Simulation summary

LDA predicts that Ti2MoSbTe6 in P-3m1 has a formation energy of -0.48 eV per atom.
r2SCAN gives CePtSn in P63mc, hexagonal a largest atomic moment of 0.88 μB, a magnetisation of 0.00 T, a size of the spin polarisation at Fermi level of 0.0 % and a lead of parallel spins over the best other order of -5 meV per magnetic atom. Measurements on CePtSn (Pnma) find an ordered moment of 0.84 μB (single crystal, for Ce, 2 K, neutron diffraction).
r2SCAN gives Mg2TiRh5B2 in P4/mbm a magnetic moment of 0.00 μB per atom.
r2SCAN+U predicts that Fe3OsO8 in P-3m1, trigonal has a formation energy of -1.37 eV per atom.